Calculated properties

When MgMnPd6 [I4mm] is calculated with AM05, the theoretical band gap is 0.00 eV.
We ran DFT (r2SCAN) on a two-dimensional crystal of BiInSb2Te6 (remark: doubtful) and found that its electron affinity is 4.80 eV.
We ran hybrid DFT (HSE06) on a (010)-oriented surface of monoclinic Co2V2O7 [#12] (t_film = 4.2 Å) and found that its electron affinity is 3.44 eV.
When a substitutional Pd impurity at the Ag site (PdAg) (next to 8 Ca) in monoclinic Ca6IrAg5 [#12] (1 out of 15) is calculated with DFT (r2SCAN), the lattice constant a is 5.107 Å, the lattice constant b is 15.30 Å, the lattice constant c is 7.292 Å, the mean distance from the doped site to its 8 nearest neighbours is 3.078 Å and the change in volume per atom is -0.784 %.
When a neutral P monovacancy (VP) (site 5 of 6) in monoclinic In3GaAl2P6 [#6] (supercell of 24 atoms) is calculated with LAK, the largest spin moment on one atom is 0.144 μB.
When N substituting for S in Ti5S4 [I4/m] (1 in 12) is calculated with DFT (r2SCAN), the lattice constant a is 9.359 Å, the lattice constant c is 3.331 Å, the mean distance from the doped site to its 6 nearest neighbours is 2.202 Å and the change in volume per atom is -1.477 %.
We ran SOGGA on cubic Rh2NiGe [#225] and found that its density of states within about 0.2 eV of the Fermi level is 1.201 states/eV per atom, its mean Fermi velocity is 2.029 10⁵ m/s, its spin polarisation near the Fermi level is -59.35 % and its largest spin moment on one atom is 0.542 μB.
When a sheet of IrSF [P3m1] (2 layers) is calculated with HSE06+D3(BJ) (remark: doubtful), the electron affinity is 3.57 eV.
We ran DFT-PBEsol on a (010)-oriented surface of monoclinic Cd4ZnSeTe4 [#8] (t_film = 8.9 Å) and found that its theoretical smallest direct gap is 1.470 eV.
When the (11-20) surface of Zr2Se [P63/mmc] (5.2 Å film) is calculated with DFT-PBEsol, the work function is 3.66 eV.
We ran HISS on the (11-20) surface of FeCo7 [P-6m2] (4.9 Å film) and found that its spin polarisation near the Fermi level is 88.42 % and its largest spin moment on one atom is 3.362 μB.
Measurements on undoped HfTe5 (Cmcm) find a band gap of 0.03 eV (single crystal, Arrhenius fit of resistivity). When W substituting for Hf in HfTe5 [Cmcm] (1 in 6) is calculated with CAM-B3LYP (remark: doubtful), the theoretical widest gap near the Fermi level is 1.684 eV, the theoretical gap between filled and empty levels is 1.684 eV and the net spin moment of the cell is 2 μB.
We ran SCAN+rVV10 on the (101) surface of Ir4Cu [I4/m] (9.6 Å film) and found that its theoretical band gap is 0.00 eV.
When a (10-10)-oriented surface of hexagonal Na3Sr3Sb2Bi [#189] (t_film = 21.3 Å) is calculated with hybrid DFT (HSE06), the theoretical smallest direct gap is 0.868 eV.
When tetragonal Sc2Ti2Ni7Pd5 [#121] is calculated with DFT (r2SCAN), the density is 8.763 g/cm³, the mean distance to the nearest neighbour is 2.626 Å, the lattice constant a is 5.316 Å, the lattice constant c is 15.14 Å, the mean distance from Pd to its 12 nearest neighbours is 2.663 Å and the mean distance from Ni to its 12 nearest neighbours is 2.666 Å.
We ran DFT-PBEsol on a (001)-oriented surface of TiNiSi-type TiPtGe (t_film = 15.0 Å) and found that its work function is 4.43 eV.
When a neutral interstitial O atom (O_i) in orthorhombic Mo4AgCuAl10 [#47] (supercell of 32 atoms) is calculated with WC, the density of states within about 0.4 eV of the Fermi level is 0.232 states/eV per atom.
We ran DFT-PBEsol on a neutral S vacancy (site 2 of 2) in Mn2CrGeS6 [R3] (30-atom cell) and found that its density of states within about 0.4 eV of the Fermi level is 0.619 states/eV per atom, its spin polarisation near the Fermi level is -38.92 %, its net spin moment of the cell is 21.22 μB and its largest spin moment on one atom is 3.027 μB.
We ran PET-OMat-S (machine-learned potential) on a neutral In vacancy (site 5 of 5) in Sr3ScIn12 [P4/mmm] (32-atom cell, from the pure elements) and found that its formation energy is 0.93 eV.
When a (010)-oriented surface of orthorhombic LaRu2B2 [#70] (t_film = 9.1 Å) is calculated with hybrid DFT (HSE06), the work function is 3.94 eV.
We ran vdW-DF2 on rhombohedral Mg3ZnC4N8 [#166] and found that its electron effective mass is 0.58 electron masses.
We ran optB88-vdW on CaPtO3 [P6322] (remark: doubtful: it includes the strain energy of another functional's geometry) and found that its formation energy is -1.79 eV per atom.
When Sb substituting for Se in Ag2SeO3 [P21/c] (1 in 8) is calculated with r²SCAN+rVV10 (remark: doubtful: it includes the strain energy of another functional's geometry), the substitution energy is -0.16 eV.
We ran PET-OMat-S (machine-learned potential) on a substitutional Cu impurity at the Au site (CuAu) in trigonal In2Au2Sn [#164] (1 out of 12) and found that its substitution energy is 0.73 eV.
When Sc4RuCu2Ga [R-3m] is calculated with BEEF-vdW, the density of states within about 0.4 eV of the Fermi level is 0.639 states/eV per atom.
When a substitutional Hf impurity at the Ca site (HfCa) in rhombohedral Ca2LaAl9 [#166] (1 out of 8) is calculated with r²SCAN+SOC (remark: doubtful: it includes the strain energy of another functional's geometry), the substitution energy is 0.51 eV.
When a substitutional Mn impurity at the Cu site (MnCu) in tetragonal CoCuSn4 [#123] (1 out of 4) is calculated with DFT (LDA) (remark: doubtful), the net spin moment of the cell is 2.81 μB.
We ran DFT (LDA) on a (11-20)-oriented surface of trigonal Nb2CuCS2 [#156] (t_film = 5.0 Å) (remark: doubtful: it includes the strain energy of another functional's geometry) and found that its surface energy is 1.68 J/m².
We ran hybrid DFT (HSE06) on a (11-20)-oriented surface of rhombohedral LaNiCu2 [#160] (t_film = 6.2 Å) and found that its theoretical band gap is 0.00 eV.
We ran WC on LaY4Al2 [R-3m] and found that its density of states within about 0.2 eV of the Fermi level is 0.883 states/eV per atom.
When a substitutional Zn impurity at the Ga site (ZnGa) in tetragonal Mg2Ir5GaB2 [#127] (1 out of 4) is calculated with DFT-PBEsol, the substitution energy is 0.74 eV.
When SrIrCoO6 [P312] is calculated with DFT-PBEsol, the formation energy is -1.39 eV per atom.